DFT results

| compound | space group | observed | functional | remark | result |
|---|---|---|---|---|---|
| CdZn₂Te₃ | Cc | - | HSE06 hybrid DFT | - | computed direct band gap 2.00 eV; computed electronic band gap Eg with SOC included 1.70 eV |
| Sr₃V₂O₈ | Cmce | Sr3V2O8 (rhombohedral, R-3m): optical gap = 3.85 eV (fundamental absorption boundary, optical absorption) | HSE06 hybrid DFT | - | computed direct band gap 5.15 eV; density ρ 4.16 g/cm3; energy above the lowest-energy combination of other phases 110 meV atom⁻¹ |
| Ga₄GeSb₂S | I4̄2m | - | HSE06 hybrid DFT | - | computed direct band gap 0.77 eV |
| LiPmTe₂ | P3m1 | - | HSE06 hybrid DFT | 4f levels left out | computed direct band gap 2.69 eV; computed electronic band gap Eg with SOC included 1.69 eV |
| Mg₂ZnBN₃ | P6₃/mmc | - | r2SCAN meta-GGA | - | computed direct band gap 1.27 eV |
| BN | P6₃/mmc | BN (hexagonal (layered), P63/mmc): smallest direct gap = 6.42 eV (film, 300 K, photocurrent excitation spectroscopy) | r2SCAN+rVV10 | - | computed direct band gap 4.63 eV |
| Li₇SbO₆ | R3 | - | HSE06 hybrid DFT | - | computed direct band gap 5.74 eV; computed electronic band gap Eg with SOC included 5.68 eV |
| ZnSb2F8 | C2/m | - | HSE06 hybrid DFT | - | computed direct band gap 5.84 eV |
| Ba2InSbO6 | Fm-3m | - | HSE06 hybrid DFT | - | computed direct band gap 2.62 eV |
| BaCaGe | Pnma | - | HSE06 hybrid DFT | - | computed direct band gap 0.63 eV; computed electronic band gap Eg with SOC included 0.63 eV; density ρ 4.11 g/cm3; energy above the lowest-energy combination of other phases -39 meV atom⁻¹ |
| PbZrO₄ | Cmmm | - | HSE06 hybrid DFT | - | computed direct band gap 2.52 eV; computed electronic band gap Eg with SOC included 2.55 eV |
| Zn₂(AsO₄)(OH) | Pnnm | density = 4.4 g/cm³ (adamite) | r2SCANh | - | computed direct band gap 4.00 eV; density ρ 4.48 g/cm3; energy above the lowest-energy combination of other phases -22 meV atom⁻¹ |
| CsAsF₄ | P2₁ | - | HSE06 hybrid DFT | - | computed direct band gap 6.21 eV |
| CaSn₂O₅ | Cmcm | - | HSE06 hybrid DFT | - | computed direct band gap 3.29 eV |
| Ti3Sn7O20 | Amm2 | - | HSE06 hybrid DFT | - | computed direct band gap 3.28 eV; computed electronic band gap Eg with SOC included 3.28 eV |
| chalcopyrite MgSiAs₂ | - | band gap = 1.83 eV | HSE06 hybrid DFT | - | computed direct band gap 1.76 eV |
| Ra₅CrN₅ | C2/m | - | HSE06 hybrid DFT | - | computed direct band gap 0.38 eV |
| Cs₃NaS₂ | Ibam | - | HSE06 hybrid DFT | - | computed direct band gap 3.11 eV |
| K2MgS2 | Ibam | - | HSE06 hybrid DFT | - | computed direct band gap 4.16 eV |
| Zn₄Te₃S | P4̄3m | - | HSE06 hybrid DFT | - | computed direct band gap 2.06 eV |
| IrSbSe₄ | P1̄ | - | HSE06 hybrid DFT | - | computed direct band gap 1.26 eV |
| BaBAsO5 | P3121 | - | HSE06 hybrid DFT | - | computed direct band gap 5.87 eV; density ρ 4.56 g/cm3; energy above the lowest-energy combination of other phases -24 meV atom⁻¹ |
| TiSnO₄ | P4̄2₁m | - | HSE06 hybrid DFT | - | computed direct band gap 3.49 eV |
| Ga2AlAsSe3 | P1 | - | HSE06 hybrid DFT | - | computed direct band gap 2.02 eV |